Calculated properties

Al2 S1 Se1 (R3m), freestanding sheet, 2 layers by PBE+D3 (remark: doubtful) -> ionization potential 5.79 eV
Al1 Ga3 Mg1 O8 Zn1 (R3m) by HSE06@PBE -> calculated band gap 4.96 eV
2H-WTe2 (P63/mmc), sheet, 1 layer by rVV10 -> cleavage energy 0.46 J/m2
α-GeSe (Pnma), sheet, 4 layers by rev-vdW-DF2 -> electron affinity 3.92 eV [experiment: GeSe (Pnma): electron affinity = 4.27 eV (ionisation energy less the band gap)]
Bi1 Ca8 O2 Sb3 (Amm2) by PBE -> electron effective mass 0.22 m_e
In4Ga2SeS5, sheet by PBE -> calculated band gap 1.68 eV
Al4TaNb3O16 (Immm), neutral Al vacancy (site 1 of 2), 24-atom cell by LAK -> net spin moment of the cell 3 μB, largest spin moment on one atom 0.443 μB
S4 V1 W1 (P6̄m2), neutral vanadium on the tungsten site, 24-atom cell by HSE06 -> net spin moment of the cell 4.135 μB, largest spin moment on one atom 0.994 μB
(100)-oriented Fe1 S1 Te1 surface (Pmn2₁), 5.4 Å film by LDA+U (remark: doubtful) -> work function 5.24 eV
GaInO3 (R3c), (11-20) surface, 10.5 Å film by HSE06@PBE -> ionization potential 8.21 eV
Al1 Ga1 P2 (Cm), neutral missing phosphorus atom (site 2 of 6), 36-atom cell, from the pure elements by r2SCAN -> formation energy 4.03 eV
Br1 Ge2 P1 (Pmn2₁) by LDA -> hole mass (harmonic mean over directions) 0.407 m_e
Mg1 S4 Te2 Zn5 (P3m1) by SevenNet-l3i5 (machine-learned potential) -> formation energy -0.68 eV/atom
(112̄0)-oriented Ga1 N4 Sc1 Y2 surface (R3m), 4.9 Å film by PBEsol -> electron affinity 2.51 eV
NbW4 (Fmmm) by PBE -> density of states within about 0.2 eV of the Fermi level 0.410 states/eV per atom
Ga2 In2 Se3 Te1, freestanding sheet by PBEsol -> mean distance to the nearest neighbour 2.572 Å, height between the outermost atoms 5.243 Å, lattice constant a 3.949 Å, lattice constant b 6.821 Å, mean distance from Se to its 3 nearest neighbours 2.584 Å, mean distance from Te to its 3 nearest neighbours 2.659 Å